According to DFT (r2SCAN), Ta4VMn5 (P4/mmm) (+2% biaxial strain in the (001) plane) has an atomic volume of 14 Å^3/atom.
At the OFR2 level, SbInO3 (Cm) shows an atomic volume of 16 Å^3/atom.
According to Stillinger-Weber (force field), Hg3SeTe2 (I-4m2, #119) (at a pressure of 2 GPa) has an atomic volume of 30 Å^3/atom.
According to DFT (r2SCAN), the cerium cobalt boride CeCo3B2 (P6/mmm, #191) (+2% (0001) biaxial strain) has an atomic volume of 11 Å^3/atom. Experimentally, unstrained CeCo3B2 (P6/mmm) has a volume of 11.23 Å³/atom (diffraction).
According to DFT (LDA), the W-Co compound WCo (Pm-3m, #221) (remark: not the ground state; doubtful) has an atomic volume of 13 Å^3/atom.
At the DFT (PBEsol) level, the Nb-Co compound Nb2Co (I4/mcm, #140) shows an atomic volume of 15 Å^3/atom.
According to hybrid DFT (HSE06), scheelite-type BaMoO4 (I41/a) (-3% uniaxial strain along [100]) has an atomic volume of 17 Å^3/atom. Measurements on unstrained BaMoO4 (I41/a) find a volume of 16.67 Å³/atom (298 K, diffraction).
According to CHGNet 0.3.0 (machine-learned potential), the strontium lanthanum tungsten oxide Sr2LaWO6 (C2/m, #12) (+0.5% (001) biaxial strain) has an atomic volume of 16 Å^3/atom.
According to DFT (r2SCAN), CoIr3Ge2 (P-6m2) (at 6 GPa) has an atomic volume of 13 Å^3/atom.
According to PET-OMAD-S (machine-learned potential), Ca2Ta2O7 (Fd-3m) (+2% biaxial strain in the (001) plane) has an atomic volume of 13 Å^3/atom. Measurements on unstrained Ca2Ta2O7 (Fd-3m) find a volume of 12.67 Å³/atom (diffraction).
At the HSE12 level, YRh2B2C (I4/mmm, #139) shows an atomic volume of 12 Å^3/atom.
At the hybrid DFT (HSE06) level, the Ni-Ag-Cu-Bi compound Ni5AgCu4Bi2 (Cm, #8) shows an atomic volume of 14 Å^3/atom.
At the MACE-MPA-0 (machine-learned potential) level, Zr4N3 (R3m) (+0.8% biaxial strain in the (0001) plane) shows an atomic volume of 14 Å^3/atom.
At the SevenNet-l3i5 (machine-learned potential) level, BaCaRuInO6 (F-43m, #216) (remark: not the ground state) shows an atomic volume of 14 Å^3/atom.
According to DFT (r2SCAN), the Cr-Sn compound Cr3Sn (Pm-3n, #223) has an atomic volume of 13 Å^3/atom.
At the DFT (r2SCAN) level, PbCdSn2S4 (Imma) shows an atomic volume of 24 Å^3/atom.